ScPd7Si2 [I4/mmm], (105) surface
functional: r2SCAN meta-GGA
electron work function: 4.3 eV

Mg2Mn2Nb2O9 [P-3c1]
functional: r2SCAN meta-GGA
modulus of rigidity (G): 66 GPa
elastic modulus: 173 GPa

sillenite-type bismuth silicon oxide (310) surface
functional: r2SCAN meta-GGA
specific surface energy: 0.6 J m-2

TiZr2O6 [P42/mnm], lanthanum replacing zirconium (La_{Zr})
functional: r²SCAN, against HSE06's band edges
donor CTL below the CB minimum: 3.69 eV
acceptor level position above Ev: 0.50 eV
distance of the deepest charge transition level from the closer band edge: 0.50 eV

AlCo4Ge3 [R3]
functional: r2SCAN meta-GGA
average formation energy E_f for a vacancy set: 0.59 eV

Mo2LiO4 [Imma]
functional: r²SCAN+U+rVV10
density: 5.32 g/cm³
decomposition energy ΔEd (compound minus competing phases): 45 meV/atom

V7Y8SiO32 [I-4]
functional: B3LYP
average volume per atom: 12 A^3/atom

NiHf4Ge4 (112) surface [C2/m], non-spin-polarized
functional: r2SCAN meta-GGA
specific surface energy: 1.5 J m-2

Hf3Se2 [I4/mmm]
functional: vdW-DF-cx
net magnetization: 0.0 μ_B/atom

LaZn2Al2 [I4/mmm]
functional: r2SCAN meta-GGA
average volume per atom: 20 A^3/atom
experiment: volume 20.29 Å³/atom (diffraction)

NiGdSb2 [P4/nmm]
functional: r2SCAN meta-GGA
maximum on-site magnetic moment: 7.10 μB
magnetization: 0.00 T
magnitude of the spin polarization at the Fermi level: 0.00 %
energy of the lowest non-ferromagnetic order relative to the ferromagnetic state: -10 meV per magnetic atom

FeMn5 [P4/mmm], elements: metals
functional: r2SCAN meta-GGA
ΔE for the lowest-energy site swap of two unlike atoms: 0.17 eV

Ga15SbTe8Se32 [I-4]
functional: r2SCAN meta-GGA
ΔEf: -0.5 eV atom⁻¹

ScZn2SbO6 [R3]
functional: r²SCAN+rVV10
average volume per atom: 11 A^3/atom

KGeP (21-30) surface [P63mc]
functional: r²SCAN+rVV10
specific surface energy: 0.6 J m-2

cubic indium sesquioxide
functional: r²SCAN+rVV10
surface energy γ of the (001) face with its energetically favored termination: 1.851 J m-2